Crystal, Symmetry, Case, Method, Remark, Result, observed
HfTaTe4, P-3m1, "neutral v_Hf, relative to the pure elements, supercell of 24 atoms", PBE+D3(BJ), -, formation energy 4.00 eV, -
O3Sn2Zn, P21/m, "nanosheet, 2L", PBE+D3, -, cleavage energy 0.17 J/m², -
ordered NbAs0.5P0.5, Imm2, "(010) slab, film 3.4 angstroms in thickness", PBE, doubtful: the gap is so narrow that the bands may be crossed or inverted, calculated band gap 0.07 eV, -
BrCo2P, P-6m2, "(11-20) slab, film 4.9 angstroms in thickness", PBE, -, work function 5.20 eV, -
C49-Si2Ti, -, "(001) slab, film 3.6 angstroms in thickness", PBEsol, -, work function 4.37 eV, Si2Ti (Fddd): work function 4.1 eV
C49 Si2Zr, -, -, PBE, -, lattice constant a 3.704 Å; lattice constant b 14.78 Å; lattice constant c 3.680 Å; density 4.862 g/cm³; mean distance to the nearest neighbour 2.584 Å; shortest distance between two atoms 2.421 Å, "a = 3.697, b = 14.74, c = 3.666 Å (powder, Debye-Scherrer X-ray diffraction, on the paper's own axes), density 4880 kg/m³ (orthorhombic)"
HLiO, P4/nmm, "nanosheet, 2L", PBEsol+D3(BJ), -, ionization energy 4.91 eV, -
MoSeS, P-3m1, "neutral S-on-Mo antisite (next to 6 Se), 36-atom cell, from the pure elements", r²SCAN+D3(BJ), -, formation energy 5.36 eV, -
HgPb2Sn, Cm, -, PW91, -, density of states within about 0.4 eV of the Fermi level 0.485 states/eV per atom, -
CuInSSe, R3m, -, PBE, -, calculated band gap 0.00 eV, "CuInSSe (alloy, I-42d): band gap 1.2 eV"
Cu2InGaW4O16, C2, -, r2SCAN, -, hole mass (harmonic mean over directions) 2.266 m_e; energy of mixing from CuInW2O8 and CuGaW2O8 in the C2/c structure 7.742 meV/atom, -
vulcanite (CuTe), Pmmn, "nanosheet, 3L", PBE+D3(BJ), -, mean distance to the nearest neighbour 2.588 Å; height between the outermost atoms 17.46 Å; mean spacing of the layers 6.779 Å, -
Al2C2Ca, P2/m, -, PBE, -, calculated band gap 0.00 eV, -
GeN2OTi, Cc, -, PBEsol, doubtful, electron effective mass 2.09 electron masses, -
tetragonal O3PbTi, P4mm, "neutral v_Pb, +2% biaxial (001) strain, 40-atom supercell, elemental reference states", r2SCAN, -, formation energy 5.11 eV, -
α-PbO2-type GeO2, Pbcn, -, PBEsol, -, static dielectric constant 14.1, "GeO2 (phase not stated): static permittivity 7.44 (in the basal plane, 298 K, infrared)"
AlAs4BGa2, P3m1, "(11-20) slab, film 7.7 angstroms in thickness", PBEsol, -, surface energy 0.48 J/m², -
Ni3Pt, C2/c, "(001) slab, film 7.3 angstroms in thickness", PBE, -, magnetic moment 0.64 μB per atom, -
BiSb5Te9, Cm, "nanosheet, 2L", r²SCAN+D3(BJ), -, ionization energy 4.94 eV, -
ordered AlAs0.5P0.5, P-4m2, -, PBE, doubtful, mean electronic relative permittivity 8.831; long-wavelength refractive index (mean over directions) 2.972, -
rock-salt LuS, Fm-3m, "neutral Lu vacancy, 32-atom cell, Lu-rich", PBE, -, formation energy 0.16 eV, -
F4InTi, P-43m, "neutral v_In, calculated in a cell of 24 atoms", PBEsol, -, mean outward shift of the defect site's first shell of neighbours 0.097 Å; largest shift of a host atom 0.097 Å, -
O2Si, P1, "neutral H_i, 24-atom supercell, Si-rich conditions", PBE, -, formation energy 2.25 eV, -
D022 NbNi3, -, "(100) slab, film 7.3 angstroms in thickness", r2SCAN, doubtful: it includes the strain energy of another functional's geometry, surface energy 2.81 J/m², -
NbSi4Ti3, Pmmm, "neutral v_Si (next to 4 Si and 8 Ti), calculated in a cell of 32 atoms", PBEsol, -, density of states within about 0.4 eV of the Fermi level 0.670 states/eV per atom, -
GeSe6Sn2, C2/m, "neutral Ge_Sn, calculated in a cell of 27 atoms", PBE0@PBE, -, calculated widest gap near the Fermi level 1.146 eV; calculated gap between filled and empty levels 1.146 eV, -
ordered Hg0.5Zn0.5Te, R3m, "(11-20) slab, film 9.1 angstroms in thickness", revPBE, -, electron affinity 3.81 eV, -
GeSi2, C2/m, "neutral v_Si (site 3 of 4), 72-atom supercell, Ge-rich conditions", PBEsol, doubtful, formation energy 2.20 eV, -
ordered W0.75Mo0.25Te2, Pm, "Bi_Te (site 6 of 8), doped with 12.5% bismuth", LDA, -, density of states within about 0.4 eV of the Fermi level 0.377 states/eV per atom, -
Si2CGe, P-4m2, "neutral Si-on-Ge antisite, under -1% of biaxial strain in the (001) plane (on the ordered crystal's own axes), 32-atom cell", PBEsol, -, density of states within about 0.4 eV of the Fermi level 0.200 states/eV per atom, -
β-N4Si3, -, "(0001) slab, film 4.4 angstroms in thickness", HSE06@PBE, -, electron affinity 4.13 eV, N4Si3 (amorphous): electron affinity 2.1 eV
FeNiB2, Pmc21, "(010) surface, 11.7 Å film", PBEsol, -, work function 5.17 eV, -